Simulation summary

Calculations on face-centered cubic cobalt with r2SCAN meta-GGA yield a single-crystal elastic constant C12 of 178.1 GPa, a single-crystal elastic constant C44 of 171.6 GPa, a largest on-site spin moment of 1.871 Bohr magnetons, a polycrystalline Poisson's ratio ν (Hill average) of 0.280, a longitudinal wave velocity of the polycrystalline aggregate of 6.363 km/s and an aggregate shear-wave velocity V_S of 3.516 km/s. Experimentally, it has a C12 of 160 GPa (298 K), a C44 of 92 GPa (298 K) and a Poisson's ratio of 0.337 (β (fcc), 298 K). Experimentally, Co (P63/mmc) has a longitudinal speed of sound of 5.827 km/s (298 K) and a transverse speed of sound of 3.04 km/s (polycrystal). Experimentally, Co (cubic close-packed (fcc), nanocrystalline, Fm-3m) has an ordered moment of 1.8 μB (film, 21.6 nm, for Co, 300 K, SQUID magnetometry).
With DFT (PBEsol), we obtain for ferrous sulfide (Fm-3m, No. 225) (remark: not the ground state; doubtful) a single-crystal elastic constant C12 of 12.71 GPa and a polycrystalline Poisson's ratio ν (Hill average) of 0.323.
With DFT (PBEsol), we obtain for CoPd3 (Pm-3m, No. 221) a single-crystal elastic constant C12 of 174.1 GPa, a single-crystal elastic constant C44 of 113.5 GPa, a largest on-site spin moment of 2.007 Bohr magnetons, a polycrystalline Poisson's ratio ν (Hill average) of 0.329, a longitudinal wave velocity of the polycrystalline aggregate of 5.199 km/s and an aggregate shear-wave velocity V_S of 2.623 km/s. When CoPd3 (phase not stated) is measured, the ordered moment is 2 μB (for Co, neutron diffraction).
With DFT (PBE), we obtain for NaCl-type manganese(II) telluride (on the lattice of CrTe) a single-crystal elastic constant C12 of 14.34 GPa, a single-crystal elastic constant C44 of 22.27 GPa, a largest on-site spin moment of 4.066 Bohr magnetons, a polycrystalline Poisson's ratio ν (Hill average) of 0.226, a longitudinal wave velocity of the polycrystalline aggregate of 3.585 km/s and an aggregate shear-wave velocity V_S of 2.133 km/s. As measured, unstrained MnTe (NiAs type, P63/mmc) has an ordered moment of 5 μB (for Mn). As measured, unstrained MnTe (hexagonal, P63/mmc) has a longitudinal speed of sound of 3.42 km/s (82 K, in 40 kOe magnetic field) and a transverse speed of sound of 1.73 km/s (321 K, in 40 kOe magnetic field).
Calculations on CoAg (P4/nmm) with DFT (PBE) yield a single-crystal elastic constant C12 of 76.11 GPa, a single-crystal elastic constant C13 of 106.1 GPa, a single-crystal elastic constant C33 of 148.1 GPa, a single-crystal elastic constant C44 of 59.15 GPa, a largest on-site spin moment of 1.748 Bohr magnetons and a ħω_p (directional average) of 6.152 eV.
With DFT (PBE), we obtain for praseodymium mononitride (Fm-3m, No. 225) a single-crystal elastic constant C12 of 69.44 GPa, a single-crystal elastic constant C44 of 66.92 GPa, a largest on-site spin moment of 1.763 Bohr magnetons, a polycrystalline Poisson's ratio ν (Hill average) of 0.255, a longitudinal wave velocity of the polycrystalline aggregate of 5.172 km/s and an aggregate shear-wave velocity V_S of 2.967 km/s.
With DFT (PBEsol), we obtain for face-centered cubic nickel a single-crystal elastic constant C12 of 183.1 GPa, a single-crystal elastic constant C44 of 148.8 GPa, a largest on-site spin moment of 0.653 Bohr magnetons, a polycrystalline Poisson's ratio ν (Hill average) of 0.296, a longitudinal wave velocity of the polycrystalline aggregate of 6.282 km/s and an aggregate shear-wave velocity V_S of 3.383 km/s. Experiment gives Ni (Fm-3m) a C12 of 153 GPa (fcc, 300 K), a C44 of 123.5 GPa (fcc, single crystal, 300 K), an ordered moment of 0.6 μB (fcc, for Ni, 0 K, neutron diffraction), a Poisson's ratio of 0.31 (293 K), a longitudinal speed of sound of 5.6 km/s (isotropic) and a transverse speed of sound of 3 km/s (approximate).
With DFT (PBE), we obtain for Heusler MnNi2Sn (Fm-3m) a single-crystal elastic constant C12 of 134.7 GPa, a single-crystal elastic constant C44 of 82.17 GPa, a largest on-site spin moment of 3.544 Bohr magnetons and a polycrystalline Poisson's ratio ν (Hill average) of 0.378.
With DFT (PBE), we obtain for HfCrN2 (P4/mmm, No. 123) a single-crystal elastic constant C12 of 145.6 GPa, a single-crystal elastic constant C13 of 96.94 GPa, a single-crystal elastic constant C33 of 538.4 GPa, a single-crystal elastic constant C44 of 124.0 GPa, a largest on-site spin moment of 2.741 Bohr magnetons and a polycrystalline Poisson's ratio ν (Hill average) of 0.227.
Calculations on L12 FeNi3 with DFT (PBE) yield a single-crystal elastic constant C12 of 153.4 GPa, a single-crystal elastic constant C44 of 128.0 GPa, a largest on-site spin moment of 2.897 Bohr magnetons, a polycrystalline Poisson's ratio ν (Hill average) of 0.290, a longitudinal wave velocity of the polycrystalline aggregate of 6.083 km/s and an aggregate shear-wave velocity V_S of 3.311 km/s. Measurements on FeNi3 (Pm-3m) find a C12 of 148 GPa (298 K), a C44 of 124 GPa (298 K) and an ordered moment of 2.75 μB (for Fe, neutron diffraction).
Calculations on bcc iron with DFT (PBEsol) yield a single-crystal elastic constant C12 of 170.5 GPa, a single-crystal elastic constant C44 of 129.6 GPa, a largest on-site spin moment of 2.146 Bohr magnetons, a polycrystalline Poisson's ratio ν (Hill average) of 0.298, a longitudinal wave velocity of the polycrystalline aggregate of 6.473 km/s and an aggregate shear-wave velocity V_S of 3.474 km/s. Experimentally, it has a C12 of 135 GPa (single crystal, 293 K), a C44 of 116 GPa (α, 298 K), an ordered moment of 2.18 μB (for Fe, net of 3d and 4s parts, neutron diffraction), a Poisson's ratio of 0.291 (bcc), a longitudinal speed of sound of 5.957 km/s (293 K) and a transverse speed of sound of 3240 m/s, or 3.24 km/s (293 K).
Calculations on Ti2MnFe (P4/mmm, No. 123) with DFT (PBE) yield a single-crystal elastic constant C12 of 107.0 GPa, a single-crystal elastic constant C13 of 98.12 GPa, a single-crystal elastic constant C33 of 341.9 GPa, a single-crystal elastic constant C44 of 66.25 GPa, a largest on-site spin moment of 0.745 Bohr magnetons and a polycrystalline Poisson's ratio ν (Hill average) of 0.299.
With DFT (PBE), we obtain for erbium monosulfide (Fm-3m, No. 225) (remark: not the ground state) a single-crystal elastic constant C12 of 10.39 GPa, a single-crystal elastic constant C44 of 38.35 GPa, a largest on-site spin moment of 2.311 Bohr magnetons, a polycrystalline Poisson's ratio ν (Hill average) of 0.189, a longitudinal wave velocity of the polycrystalline aggregate of 4.271 km/s and an aggregate shear-wave velocity V_S of 2.644 km/s.
Calculations on YFeO3 (Pm-3m) with DFT (PBE) yield a single-crystal elastic constant C12 of 109.2 GPa, a single-crystal elastic constant C44 of 61.43 GPa, a polycrystalline Poisson's ratio ν (Hill average) of 0.316, a longitudinal wave velocity of the polycrystalline aggregate of 6.527 km/s, an aggregate shear-wave velocity V_S of 3.386 km/s and a Θ_D (elastic) of 511.0 K. Measurements on YFeO3 (Pnma) find a longitudinal speed of sound of 6.9 km/s (single crystal) and a transverse speed of sound of 4000 m/s, or 4 km/s.
Calculations on CrZrN2 (P4/mmm, No. 123) with r2SCAN meta-GGA yield a single-crystal elastic constant C12 of 121.2 GPa, a single-crystal elastic constant C13 of 124.4 GPa, a single-crystal elastic constant C33 of 484.3 GPa, a single-crystal elastic constant C44 of 133.9 GPa, a largest on-site spin moment of 3.105 Bohr magnetons and a polycrystalline Poisson's ratio ν (Hill average) of 0.231.
Calculations on WCo3 (Pm-3m, No. 221) with r²SCAN+rVV10 yield a single-crystal elastic constant C12 of 228.0 GPa, a single-crystal elastic constant C44 of 218.3 GPa, a largest on-site spin moment of 0.475 Bohr magnetons, a polycrystalline Poisson's ratio ν (Hill average) of 0.267, a longitudinal wave velocity of the polycrystalline aggregate of 6.280 km/s and an aggregate shear-wave velocity V_S of 3.541 km/s.
With DFT (PBEsol), we obtain for CdFeO2 (P4/mmm, No. 123) a single-crystal elastic constant C12 of 152.3 GPa, a single-crystal elastic constant C13 of 129.6 GPa, a single-crystal elastic constant C33 of 203.6 GPa, a single-crystal elastic constant C44 of 39.83 GPa, a largest on-site spin moment of 3.623 Bohr magnetons and a polycrystalline Poisson's ratio ν (Hill average) of 0.381.
Calculations on Fe2CoZn (P4/mmm, No. 123) with DFT (PBE) yield a single-crystal elastic constant C12 of 150.8 GPa, a single-crystal elastic constant C13 of 145.4 GPa, a single-crystal elastic constant C33 of 216.3 GPa, a single-crystal elastic constant C44 of 120.2 GPa, a largest on-site spin moment of 2.591 Bohr magnetons and a polycrystalline Poisson's ratio ν (Hill average) of 0.318.
Calculations on rock-salt CrN (Fm-3m) with DFT (PBE) (remark: not the ground state) yield a single-crystal elastic constant C12 of 113.4 GPa, a single-crystal elastic constant C44 of 88.97 GPa, a largest on-site spin moment of 2.414 Bohr magnetons, a polycrystalline Poisson's ratio ν (Hill average) of 0.279, a longitudinal wave velocity of the polycrystalline aggregate of 7.407 km/s and an aggregate shear-wave velocity V_S of 4.100 km/s. Experimentally, CrN (Fm-3m) has an ordered moment of 2.4 μB (for Cr, in the orthorhombic phase below the Néel point, by neutron diffraction). Experimentally, CrN (Fm-3m) has a Poisson's ratio of 0.22 (film).
With r2SCAN meta-GGA, we obtain for Heusler MnNi2Sb (Fm-3m, No. 225) a single-crystal elastic constant C12 of 147.5 GPa, a single-crystal elastic constant C44 of 77.54 GPa, a largest on-site spin moment of 3.789 Bohr magnetons and a polycrystalline Poisson's ratio ν (Hill average) of 0.412.
With DFT (PBEsol), we obtain for Ru2CoSn (Fm-3m) a single-crystal elastic constant C12 of 186.0 GPa, a single-crystal elastic constant C44 of 99.24 GPa, a largest on-site spin moment of 1.879 Bohr magnetons, a polycrystalline Poisson's ratio ν (Hill average) of 0.347, a longitudinal wave velocity of the polycrystalline aggregate of 5.355 km/s and an aggregate shear-wave velocity V_S of 2.590 km/s.
Calculations on CoAl2 (P-3m1, No. 164) with DFT-LDA yield a single-crystal elastic constant C12 of 102.9 GPa, a single-crystal elastic constant C13 of 60.16 GPa, a single-crystal elastic constant C33 of 305.5 GPa, a single-crystal elastic constant C44 of 58.18 GPa, a largest on-site spin moment of 0.474 Bohr magnetons and a polycrystalline Poisson's ratio ν (Hill average) of 0.288.
With rev-vdW-DF2, we obtain for L12 NiPt3 (Pm-3m) a single-crystal elastic constant C12 of 207.0 GPa, a single-crystal elastic constant C44 of 107.9 GPa, a largest on-site spin moment of 0.608 Bohr magnetons, a polycrystalline Poisson's ratio ν (Hill average) of 0.344, a longitudinal wave velocity of the polycrystalline aggregate of 4.426 km/s and an aggregate shear-wave velocity V_S of 2.161 km/s.
With vdW-DF-C09, we obtain for triiron silicide (Pm-3m, No. 221) a single-crystal elastic constant C12 of 215.0 GPa, a single-crystal elastic constant C44 of 116.2 GPa, a largest on-site spin moment of 2.078 Bohr magnetons and a polycrystalline Poisson's ratio ν (Hill average) of 0.372. When Fe3Si (DO3, Fm-3m) is measured, the ordered moment is 2.2 μB (for Fe, B site).